Task: estimate the HSE06+BSE result for MgWO4 [Cmcm].
Answer: binding energy of the first direct exciton 2.347 eV, spectral position of the lowest-energy bright exciton 4.204 eV and refractive index n at 589 nm with electron-hole interaction 1.873
In experiments on MgWO4 (P2/c), the refractive index is 1.988 (at 633 nm, least principal value, prism coupler).

Task: estimate the HSE06+BSE result for hexagonal BN (shear strain of +1.5% between the [112̄0] and [11̄00] directions).
Answer: binding energy of the first direct exciton 0.840 eV, spectral position of the lowest-energy bright exciton 5.190 eV and refractive index n at 589 nm with electron-hole interaction 2.188
As measured, unstrained BN (hBN, P63/mmc) has an exciton binding energy of 149 meV (single crystal, optical absorption and cathodoluminescence). As measured, unstrained BN (hexagonal, P63/mmc) has a refractive index of 1.8.

Q: What does HSE06+BSE give for CsCdBiBr6 [P312]?
A: The binding energy of the first direct exciton is 1.093 eV, the spectral position of the lowest-energy bright exciton is 3.401 eV and the refractive index n at 589 nm with electron-hole interaction is 2.175.

Q: What does G0W0+BSE give for cubic BaF₂?
A: The binding energy of the first direct exciton is 1.256 eV, the spectral position of the lowest-energy bright exciton is 8.669 eV and the refractive index n at 589 nm with electron-hole interaction is 1.577.
Experimentally, BaF2 (Fm-3m) has a refractive index of 1.474 (CaF2 structure, at 589 nm).

Task: estimate the HSE06+BSE result for LuNaTe₂ [R3̄m] (at the lattice parameters of NaLaTe₂) (remark: doubtful).
Answer: binding energy of the first direct exciton 0.341 eV, spectral position of the lowest-energy bright exciton 2.620 eV and refractive index n at 589 nm with electron-hole interaction 3.147

Q: What does HSE06+BSE give for RbLi7O4 [P-43m]?
A: The binding energy of the first direct exciton is 1.115 eV, the spectral position of the lowest-energy bright exciton is 4.286 eV and the refractive index n at 589 nm with electron-hole interaction is 1.915.

Q: What does HSE06+BSE give for Cl₄MgRb₂ [I4/mmm]?
A: The binding energy of the first direct exciton is 0.896 eV, the spectral position of the lowest-energy bright exciton is 5.562 eV and the refractive index n at 589 nm with electron-hole interaction is 1.751.

Q: What does HSE06+BSE give for FO₄STl₃ [P4̄3m]?
A: The binding energy of the first direct exciton is 0.659 eV and the refractive index n at 589 nm with electron-hole interaction is 2.148.